{"formula": "Sb₂Se₃", "sg": "Pnma, no. 62", "case": "-1.5% [010] uniaxial strain", "xc": "PBE+D3(BJ)", "theoretical band gap Eg [eV]": 0.72, "measured": "unstrained Sb2Se3 (Pnma): band gap 1.2 eV (300 K)"}
{"formula": "Ge₃C", "sg": "P4̄m2, no. 115", "case": "+1.2% biaxial strain parallel to (110)", "xc": "MACE-MPA-0 (machine-learned potential)", "mean atomic volume [Å³ per atom]": 17.0}
{"formula": "YAlO₃", "sg": "R3̄, no. 148", "xc": "DFT-PBEsol", "mean atomic volume [Å³ per atom]": 11.2, "measured": "YAlO3 (P63/mmc): volume 12.34 Å³/atom (diffraction)"}
{"formula": "AuBi", "sg": "P4/mmm", "xc": "DFT-PBEsol", "mean atomic volume [Å³ per atom]": 22.9}
{"formula": "PbSiC₂", "sg": "P3m1, no. 156", "xc": "DFT-PBE", "mean atomic volume [Å³ per atom]": 14.3}
{"formula": "SnSiGe₂O₈", "sg": "P1̄, no. 2", "xc": "DFT-r2SCAN", "remark": "doubtful: it includes the strain energy of another functional's geometry", "E_form [eV/atom]": -2.07}
{"formula": "Cu₉In₂Sn", "sg": "P3̄m1, no. 164", "xc": "PET-OMat-S (machine-learned potential)", "elastic stiffness constant C44 [GPa]": 27.13, "Poisson's ratio (Hill)": 0.366, "isotropic aggregate VP [km s⁻¹]": 4.110, "aggregate shear-wave velocity VS [km s⁻¹]": 1.891, "elastic-constant Debye temperature TD [K]": 261.0}
{"formula": "MoW3S8", "sg": "Imm2", "case": "-3% biaxial strain in the (010) plane, other dimensions held", "xc": "GFN1-xTB (tight binding)", "remark": "doubtful", "reciprocal of the direction-averaged inverse hole effective mass [m₀]": 0.961}
{"formula": "HgHfNSb", "sg": "P3m1, no. 156", "xc": "DFT-PBE", "remark": "doubtful", "mean atomic volume [Å³ per atom]": 25.5}
{"formula": "HfZr3Se8", "sg": "P-4m2", "case": "at 1.5 GPa", "xc": "DFT-PBE", "theoretical band gap Eg [eV]": 0.29}
{"formula": "D023 HfAl₃", "case": "+3% biaxial strain parallel to (110)", "xc": "DFT-PBE", "mean atomic volume [Å³ per atom]": 18.1}
{"formula": "Ti₅NbN₆", "sg": "P3̄m1, no. 164", "case": "+1.5% [11̄00] uniaxial strain", "xc": "DFT-r2SCAN", "lattice constant a [Å]": 3.041, "unit-cell edge length c [Å]": 14.82, "crystal density [g/cm³]": 5.878, "nearest-neighbor distance averaged over all atoms [Å]": 2.125, "shortest bond length from Ti to its first coordination sphere [Å]": 2.106, "longest Ti bond length in the first coordination shell [Å]": 2.146}
{"formula": "Pb3Mg3Sb2WO14", "sg": "P321", "xc": "CHGNet 0.3.0 (machine-learned potential)", "remark": "without LO-TO splitting", "top zone-centre optical mode [cm^-1]": 694}
{"formula": "Ga₂NP", "sg": "P3m1, no. 156", "case": "-0.5% biaxial strain parallel to (0001)", "xc": "DFT-r2SCAN", "electronic density of states near the Fermi level (within about 0.2 eV) [states/eV per atom]": 0.068}
{"formula": "rutile SnO₂", "xc": "WC", "remark": "doubtful: it includes the strain energy of another functional's geometry", "total energy with respect to the Fddd structure [meV/atom]": -471.3}
{"formula": "CuZn₂ScSe₄", "sg": "I4̄2m, no. 121", "case": "-3% biaxial strain in (001), no Poisson relaxation", "xc": "DFT-PBE", "theoretical direct gap Eg,dir [eV]": 1.659}
{"formula": "BaAl₄", "sg": "I4/mmm, no. 139", "case": "+1.5% [001] uniaxial strain", "xc": "LAK", "electronic density of states near the Fermi level (within about 0.2 eV) [states/eV per atom]": 0.225}
{"formula": "rutile CoF₂", "xc": "PBE+U", "theoretical band gap Eg [eV]": 3.44}
{"formula": "Ba₂SnTiO₆", "sg": "P4/mmm, no. 123", "case": "Pmmm initial structure", "xc": "DFT-HSE06", "theoretical direct gap Eg,dir [eV]": 3.373}
{"formula": "GeC₅", "sg": "P3m1, no. 156", "xc": "DFT (LDA)", "average ε∞": 7.196, "orientationally averaged refractive index in the long-wavelength limit": 2.683, "extraordinary minus ordinary refractive index": 0.024}
{"formula": "PbZnS2", "sg": "P3m1", "xc": "DFT (LDA)", "mean atomic volume [Å³ per atom]": 21.9}
{"formula": "InGaSeTe", "sg": "Fmmm", "case": "+2.4% uniaxial strain along [100]", "xc": "SevenNet-0 (machine-learned potential)", "energy relative to the unstrained structure [meV/atom]": 2.476, "uniaxial normal stress (compression negative) [GPa]": 1.130}
{"formula": "SbSeBr", "sg": "Pnma, no. 62", "case": "using the SbSBr cell parameters", "xc": "DFT (LDA)", "theoretical band gap Eg [eV]": 0.94, "measured": "unstrained SbSeBr (SbSI type, Pnma): band gap 1.84 eV"}
{"formula": "CuAu-ordered Ga2PAs", "sg": "P-4m2", "case": "-1.6% biaxial strain in the (001) plane", "xc": "DFT-PBE", "ε⊥ (normal to the (001) plane) [%]": 1.323}